{"compound": "Y3Sc2In2N7", "space_group": "R-3m", "method": "r2SCAN", "formation energy per atom [eV per atom]": -1.41}
{"compound": "Cd4BeSeTe4", "space_group": "I-4m2, #119", "method": "LDA", "atomic volume [Å^3/atom]": 29.5}
{"compound": "NaScAg2Cl6", "space_group": "R3", "method": "r2SCAN", "a [Å]": 6.770, "unit cell dimension c [Å]": 18.09, "theoretical density [g/cm³]": 3.445, "mean nearest-neighbour distance [Å]": 2.554, "shortest bond length from Ag to its first coordination sphere [Å]": 2.636, "largest Ag–ligand distance in the first coordination shell [Å]": 2.949}
{"compound": "beta-germanium nitride", "method": "rMS-RPBEl", "theoretical band gap [eV]": 2.42}
{"compound": "AuInSn", "space_group": "Pmn2_1, #31", "method": "HSE06", "theoretical band gap [eV]": 0.00}
{"compound": "Li2YO6I", "space_group": "R-3, #148", "method": "r2SCAN", "a [Å]": 5.137, "unit cell dimension c [Å]": 15.16, "theoretical density [g/cm³]": 4.682, "mean nearest-neighbour distance [Å]": 1.933, "shortest bond length from Li to its first coordination sphere [Å]": 1.964, "largest Li–ligand distance in the first coordination shell [Å]": 1.964}
{"compound": "ZrPtGe", "space_group": "F-43m, #216", "system": "at 4.5 GPa", "method": "r2SCAN", "atomic volume [Å^3/atom]": 19.1, "observed": "ZrPtGe (Pnma) at ambient pressure: volume = 16.91 Å³/atom (295 K, diffraction)"}
{"compound": "CsAg2Cl3", "space_group": "Immm", "method": "M06-SX", "atomic volume [Å^3/atom]": 28.8}